Computed values

1. delafossite copper(I) gallium oxide (space group R3̄m), substitutional niobium impurity at the gallium site, 14.3% Nb: HSE06 hybrid DFT (remark: doubtful: differences from other cells or methods may come from unequal k-meshes, smearings or other settings) largest spin moment on one atom 1.142 μB
2. monoclinic FeAsO4 (space group P21/c): vdW-DF (remark: not the ground state) largest spin moment on one atom 4.020 μB; vs observed: ordered moment = 4.01 μB (for Fe, 4.2 K, time-of-flight neutron powder diffraction)
3. rhombohedral CaPuO₄ (space group R3̄m): r2SCAN meta-GGA largest spin moment on one atom 2.603 μB
4. VOBr2 (space group Immm), sheet, 1 layer: TM largest spin moment on one atom 1.031 μB
5. monoclinic LiH₃NI (space group P2₁), neutral hydrogen vacancy (site 1 of 3), 24-atom cell: rVV10 (remark: doubtful: differences from other cells or methods may come from unequal k-meshes, smearings or other settings) largest spin moment on one atom 0.290 μB
6. tetragonal Ti₅Zn₄Al (space group P4/mmm): HSE06 hybrid DFT (remark: doubtful) largest spin moment on one atom 0.877 μB
7. monoclinic Ga₂AlAsSe₃ (space group Cm), substitutional mercury impurity at the aluminum site, 1 in 6: r2SCAN meta-GGA (remark: doubtful: the run may have ended in a false, metastable or unconverged electronic or spin state) largest spin moment on one atom 0.125 μB
8. rhombohedral Sr₄IrO₆ (space group R3̄c): HSE06 hybrid DFT largest spin moment on one atom 0.698 μB
9. Ruddlesden–Popper SRO327 (space group Ccce): HSE12s largest spin moment on one atom 1.363 μB
10. trigonal CsFeMo₂O₈ (space group P3̄): r²SCAN+rVV10 (remark: not the ground state) largest spin moment on one atom 4.075 μB
11. AlGeTe₃, neutral aluminum vacancy in a sheet, 40-atom cell: r²SCAN+D3(BJ) largest spin moment on one atom 0.211 μB
12. AuCoF₆, two-dimensional crystal: r²SCAN+rVV10 largest spin moment on one atom 2.996 μB
13. orthorhombic Fr₂CdSe₂ (space group Ibam), neutral hydrogen at an interstitial site, 30-atom cell: v2-sregTM (remark: doubtful: differences from other cells or methods may come from unequal k-meshes, smearings or other settings) largest spin moment on one atom 0.300 μB
14. rhombohedral Li₂MgCoF₆ (space group R3): DFT-LDA largest spin moment on one atom 2.645 μB
15. CuAu-ordered copper aluminum selenide, substitutional zinc impurity at the copper site, 1 in 8: MS-B86bl largest spin moment on one atom 0.044 μB
16. wolframite-type gallium orthotantalate, substitutional hydrogen impurity at the oxygen site (next to 2 Ga and 1 Ta), 1 in 16: r2SCAN meta-GGA (remark: doubtful: differences from other cells or methods may come from unequal k-meshes, smearings or other settings) largest spin moment on one atom 0.292 μB
17. (001) monoclinic Ni₂PtF₈ surface (space group C2/m), 4.2 Å film: r²SCAN+rVV10 (remark: not the ground state) largest spin moment on one atom 1.697 μB
18. monoclinic NaLaNiWO₆ (space group P2₁/m): r²SCAN+rVV10 largest spin moment on one atom 1.685 μB
19. VSnS4 (space group Imma), (110) surface, 4.9 Å film: HSEsol largest spin moment on one atom 0.956 μB
20. LiNiSO4F (space group P-1): DFT (PBEsol) largest spin moment on one atom 1.611 μB
21. MoCoSi (space group F-43m), (110) surface, 7.8 Å film: DFT (PBEsol) largest spin moment on one atom 0.000 μB
22. MnPt₃O₈, two-dimensional crystal: LDA+U largest spin moment on one atom 3.118 μB
23. RbCrF6 (space group R-3): BLYP largest spin moment on one atom 0.918 μB
24. CsCaMnCl6 (space group C2), (100) surface, 10.4 Å film: r2SCAN meta-GGA largest spin moment on one atom 3.771 μB
25. tetragonal TiMnO₄ (space group I4̄m2): DFT (PBEsol) largest spin moment on one atom 2.407 μB
26. (112̄0) trigonal FeCo₄Ni surface (space group P3m1), 6.1 Å film: HSE12 (remark: doubtful: the run may have ended in a false, metastable or unconverged electronic or spin state) largest spin moment on one atom 3.381 μB
27. (112̄0) rhombohedral La₂ZnVO₆ surface (space group R3̄), 5.6 Å film: r2SCAN meta-GGA (remark: doubtful: the result may have an error that comes from the set-up or the analysis) largest spin moment on one atom 0.764 μB
28. KRbMnF5 (space group Pmmm): B3PW91 largest spin moment on one atom 3.745 μB
29. ZrVSi2O7 (space group C2): r2SCAN meta-GGA largest spin moment on one atom 2.627 μB
30. KFeCl4 (space group P21/c): HSEsol largest spin moment on one atom 4.012 μB
31. orthorhombic CaVO₃ (space group Pnma), substitutional bismuth impurity at the calcium site, 1 in 8: HSE12 largest spin moment on one atom 1.071 μB
32. hexagonal CeAgGe (space group P6₃mc): DFT (PBEsol) largest spin moment on one atom 0.786 μB; vs observed: ordered moment = 1.6 μB (for Ce, neutron powder diffraction)